Zr2PbGeS6Se2 (space group Cm)
functional: LDA
calculated energy band gap: 0.31 eV

Pt2Te2ClF3 (space group P1)
functional: rVV10
remark: without LO-TO splitting
top zone-centre optical mode: 366 1/cm

Mn-Ir-Pt-Au compound MnIrPtAu (space group Pmmm)
functional: r²SCAN
net magnetic moment μ: 0.00 μB/atom

Ca2MgY3Te3Se3 (space group Cm)
functional: MACE-MPA-0 (machine-learned potential)
shear sound speed (polycrystalline): 2.290 km s⁻¹
elastic-constant Debye temperature TD: 252.9 K

gallium telluride Ga2Te3 (space group R-3m)
functional: rVV10
average DOS within approximately ±0.2 eV of the Fermi level: 0.420 states/eV per atom

KNa2POS3 (space group Cm)
functional: r²SCAN
minimum first-shell distance around O: 1.531 Å
longest O–X distance (X = first-shell neighbor): 1.531 Å

Nb-Pt compound NbPt2 (space group I4/mmm)
functional: vdW-DF
calculated energy band gap: 0.00 eV

Zr-Pt-Zn compound ZrPtZn (space group P-62m), lattice fixed to that of ZrPtAl
functional: HSE06
remark: without LO-TO splitting
top zone-centre optical mode: 207 1/cm

Zn4SSe2Te (space group Pmm2), [100]–[010] shear strain: +1.2%
functional: HSE06
lowest zone-center optical phonon frequency (negative if imaginary): 53.49 1/cm

indium chloride InCl3 (space group R-3), P = 3 GPa
functional: r2SCAN+D3(BJ)
calculated energy band gap: 4.23 eV

sperrylite (PtAs2)
functional: LDA
mean atomic volume: 17.5 Å³/atom
measured: volume 17.70 Å³/atom (diffraction)

cadmium lithium vanadium oxide CdLiVO4 (space group Cmcm), P = 5 GPa
functional: PBE0-1/3
calculated energy band gap: 6.11 eV

Nb-W-Mo compound NbWMo2 (space group Imm2)
functional: HSE12s
mean atomic volume: 16.0 Å³/atom

Al2B3N5 (space group I-4m2), P = 2 GPa
functional: r²SCAN
lowest zone-center optical phonon frequency (negative if imaginary): 223.2 1/cm
mean clamped-ion dielectric constant: 4.501
mean long-wavelength refractive index: 2.122
birefringence (ne − no): -0.016

ordered Cd0.75Hg0.25Te (space group Pmm2)
functional: HSE06
lattice parameter along the a axis: 4.642 Å
unit cell dimension b: 9.280 Å
c: 6.562 Å
crystallographic density Dx: 6.157 g cm⁻³
average nearest-neighbor distance ⟨dNN⟩: 2.841 Å

gallium bismuth oxide GaBiO4 (space group Cmmm)
functional: HISS
me*: 0.21 m_0